{"compound": "HfIr2NiSi4", "space_group": "Pm", "system": "+1.6% biaxial strain in the (010) plane, other dimensions held", "method": "GGA-PBE", "computed electronic band gap [eV]": 0.00}
{"compound": "LuAuSn", "space_group": "F-43m", "system": "-0.8% uniaxial strain along [001]", "method": "PBE+D3(BJ)", "computed electronic band gap [eV]": 0.00}
{"compound": "LaAu", "space_group": "Cmcm", "system": "+6.75% shear strain between [100] and [001]", "method": "LDA", "computed electronic band gap [eV]": 0.00}
{"compound": "InGa₃O₆", "space_group": "Cm", "method": "HSE06@PBE", "computed electronic band gap [eV]": 3.58, "measured": "In0.5Ga1.5O3 (alloy, monoclinic beta-Ga2O3 type (dominant), C2/m): band gap 4.55 eV (film)"}
{"compound": "Sr2TiSnO6", "space_group": "I4/m", "system": "+1.6% uniaxial strain along [100]", "method": "RPBE", "computed electronic band gap [eV]": 3.05}
{"compound": "ScAl2N3", "space_group": "P63mc", "system": "on the lattice of GaAl2N3", "method": "GGA-PBEsol", "computed electronic band gap [eV]": 3.12}
{"compound": "Pb₂HfZrO₆", "space_group": "Fm3̄m", "method": "HSE06@PBE", "computed electronic band gap [eV]": 3.51}
{"compound": "Pt₃NiAl₄", "space_group": "R3", "method": "rev-vdW-DF2", "computed electronic band gap [eV]": 0.00}
{"compound": "Cu₄In", "space_group": "P6̄m2", "system": "on the lattice of Ag4In", "method": "GGA-PBEsol", "computed electronic band gap [eV]": 0.00}
{"compound": "CdZnO₂", "space_group": "P3m1", "method": "LDA", "remark": "doubtful: the gap is so narrow that the bands may be crossed or inverted", "computed electronic band gap [eV]": 0.02}
{"compound": "In₂GaP₃", "space_group": "Imm2", "system": "+3.38% shear strain between [010] and [100]", "method": "GGA-PBEsol", "computed electronic band gap [eV]": 0.75}
{"compound": "thallium lead iodide (TlPbI₃)", "space_group": "Cmcm", "method": "HSE06", "computed electronic band gap [eV]": 2.77, "measured": "band gap 2.3 eV"}
{"compound": "La2GaAlO6", "space_group": "P4/mcc", "method": "PBE+D3(BJ)", "computed electronic band gap [eV]": 3.49}
{"compound": "In₃GaS₄", "space_group": "I4̄2m", "method": "HSEsol", "remark": "doubtful: the step to a band edge, which was taken from another method's bands, may not hold here", "computed electronic band gap [eV]": 0.00}
{"compound": "W2SeTe3", "space_group": "P3m1", "method": "r2SCAN+rVV10", "computed electronic band gap [eV]": 0.85}
{"compound": "Ta2O5", "space_group": "I4/mmm", "method": "GGA-PBEsol", "computed electronic band gap [eV]": 1.64, "measured": "Ta2O5 (phase not stated): band gap 3.9 eV"}